First-principles data

Task: estimate the MACE-MPA-0 (machine-learned potential) result for orthorhombic CsO3Cl [Pnma].
Answer: cell volume per atom 24.0 A^3/atom
When CsO3Cl (R3m) is measured, the volume is 19.67 Å³/atom (298 K, diffraction).

Task: estimate the r²SCAN result for tetragonal Ba-In compound BaIn2 [P4/nmm] (uniaxial [110] strain of -4.5%).
Answer: uniaxial stress σ (positive in tension) -3.223 GPa

Q: What does PBEsol give for orthorhombic TaNbMoP3 (tantalum niobium molybdenum phosphide) [Amm2] (uniaxial [100] strain of +1%)?
A: The electronic density of states near the Fermi level (within about 0.4 eV) is 0.353 states/eV per atom, the E_strained − E_unstrained is 1.428 meV atom⁻¹ and the uniaxial stress σ (positive in tension) is 3.055 GPa.

Task: estimate the BLYP result for a freestanding sheet of TlGaSSe (remark: doubtful).
Answer: EA 4.92 eV

Q: What does PBE+D3 give for triclinic SbI3Cl8 [P-1]?
A: The cell volume per atom is 33.2 A^3/atom.
In the lab, SbI3Cl8 (P-1) shows a volume of 31.29 Å³/atom (diffraction).

Q: What does GLLB-SC give for tetragonal ordered Hf0.25Zr0.75O2 [P-4m2] (uniaxial [110] strain of +1.6%)?
A: The electron band mass is 1.07 mₑ.

Q: What does AM05 give for cubic Li-Tl-In compound Li2TlIn [F-43m]?
A: The enthalpy of formation is -0.22 eV/atom.

Task: estimate the HSEsol result for 2H-CuGaO2 [P63/mmc].
Answer: calculated band gap Eg 2.39 eV
In the lab, CuGaO2 (phase not stated) shows an optical gap of 3.6 eV (direct absorption edge, at F and L points).